Formula & Symmetry & System & Functional & Remark & Result & measured \\
\hline
NaGaTi2O6 & Pm & no spin & r2SCAN & - & atomic volume 13 A^3/atom & - \\
orthorhombic RbClO$_4$ & Pnna & - & r2SCAN & - & high-frequency dielectric constant ε$_∞$ (r2SCAN) 2.08 & - \\
monoclinic TaGdB$_3$ & P2$_1$/m & - & PBE & - & max. atomic moment 6.92 μB; μ$_{0M}$ 0.00 T; spin polarization ratio at the Fermi energy (absolute value) 0.0 %; energy change from FM to the most stable non-FM ordering -4 meV per magnetic atom & - \\
Pd5TlAl2 & P4/mmm & - & r2SCAN & - & calculated electronic band gap 0.0 eV & - \\
trigonal TaCoTe$_2$ & P3m1 & - & r2SCAN+rVV10 & - & formation energy from the elements -0.4 eV atom⁻¹ & - \\
orthorhombic Hg$_3$Ag$_2$S$_4$ & Pban & - & r2SCAN+rVV10 & - & bulk modulus 30 GPa & - \\
rhombohedral V$_2$Sr$_3$O$_8$ & R$\bar{3}$m & - & HSE06 & - & calculated lowest direct bandgap 5.47 eV & optical gap = 3.75 eV (powder, diffuse reflectance edge) \\
orthorhombic BiAuCs$_2$ & Cmcm & - & PBE & - & atomic volume 47 A^3/atom & - \\
monoclinic Mg(OH)$_2$·H$_2$O & P2$_1$ & - & r2SCAN+rVV10 & - & atomic volume 7 A^3/atom & - \\
tetragonal FeLi$_3$S$_4$ & I$\bar{4}$2m & - & PBE & - & density 2.14 g/cm^3; energy above the convex hull of competing phases 240 meV atom⁻¹; crystal binding energy relative to isolated atoms 3.47 eV atom⁻¹; electronic DOS g(E$_F$) 0.41 per eV per atom & - \\
hexagonal Al$_2$CoZr$_6$ & P$\bar{6}$2m & - & r2SCAN & the magnetic order is undecided & net magnetic moment μ 0.1 Bohr magnetons per atom & - \\
tetragonal Ir$_4$FeTi$_3$B$_2$ & P4/mbm & - & r2SCAN & - & max. atomic moment 1.44 μB; μ$_{0M}$ 0.00 T; spin polarization ratio at the Fermi energy (absolute value) 0.0 %; energy change from FM to the most stable non-FM ordering -9 meV per magnetic atom & - \\
cubic SnU$_3$O & Pm$\bar{3}$m & - & PBE & - & max. atomic moment 1.26 μB; μ$_{0M}$ 0.61 T; spin polarization ratio at the Fermi energy (absolute value) 57 %; energy change from FM to the most stable non-FM ordering 12 meV per magnetic atom & - \\
CuTaO3 & C2/m & - & r2SCAN & - & atomic volume 15 A^3/atom & - \\
monoclinic RbB$_3$O$_5$ & C2/c & - & r2SCAN+rVV10 & - & bulk modulus 75 GPa & - \\
tetragonal ZrNpC$_2$ & P4/nmm & - & r2SCAN & - & net magnetic moment μ 0.0 Bohr magnetons per atom & - \\
orthorhombic SiC & Cmc2$_1$ & - & PBE & - & formation energy from the elements -0.2 eV atom⁻¹ & SiC (phase not stated): formation enthalpy = -65.3 kJ/mol (298 K) \\
tetragonal Cr$_2$HF$_7$ & I4$_1$md & - & r2SCAN+U & - & max. atomic moment 2.39 μB; μ$_{0M}$ 0.00 T; energy change from FM to the most stable non-FM ordering -9 meV per magnetic atom & - \\
rhombohedral MgTl$_2$O$_2$ & R$\bar{3}$m & - & r2SCAN+rVV10 & - & net magnetic moment μ 0.0 Bohr magnetons per atom & - \\
Mn(OH)3 & P1 & - & r2SCAN+U+rVV10 & - & net magnetic moment μ 0.0 Bohr magnetons per atom & - \\
tetragonal LaSrAsTe & P4/mmm & - & r2SCAN+rVV10 & - & atomic volume 33 A^3/atom & - \\
rhombohedral TlNaF$_2$ & R$\bar{3}$m & - & HSE06 & - & calculated lowest direct bandgap 3.68 eV & - \\
orthorhombic CaC$_2$O$_5$ & Fdd2 & - & PBE & - & net magnetic moment μ 0.0 Bohr magnetons per atom & - \\
tetragonal SnOs$_2$Pa$_2$ & P4/mbm & - & r2SCAN & - & atomic volume 21 A^3/atom & - \\
tetragonal RhRuLiSb & P4/nmm & - & r2SCAN & - & density 9.61 g/cm^3; energy above the convex hull of competing phases 55 meV atom⁻¹; crystal binding energy relative to isolated atoms 4.38 eV atom⁻¹; electronic DOS g(E$_F$) 0.39 per eV per atom & - \\
NaCl-type SnAs & - & - & r2SCAN & - & formation energy from the elements 0.0 eV atom⁻¹ & - \\
cubic VTiF$_6$ & Fm$\bar{3}$m & element: Ti & PBEsol+U+V (U and V by linear response) & - & maximum local magnetic moment (PBEsol+U+V) 2.22 μB & - \\
orthorhombic Ir$_5$La$_2$B$_4$ & Fmmm & - & PBE & - & shear modulus μ 110.6 GPa; E 281 GPa & - \\
double perovskite WMnCa$_2$O$_6$ & - & - & r2SCAN+U & - & formation energy from the elements -2.8 eV atom⁻¹ & - \\
rhombohedral CuLiO$_2$ & R$\bar{3}$m & - & HSE06 & - & electronic band gap at the HSE06 level 2.38 eV & - \\
zinc-blende CdTe & F-43m & - & DD-RSH-CAM with spin-orbit coupling & - & calculated electronic band gap 1.7 eV & band gap = 1.43 eV (zincblende, 298 K) \\
Be3MnO4 & P21 & - & r2SCAN+U & - & max. atomic moment 3.99 μB; μ$_{0M}$ 0.00 T; energy change from FM to the most stable non-FM ordering -50.3 meV per magnetic atom & - \\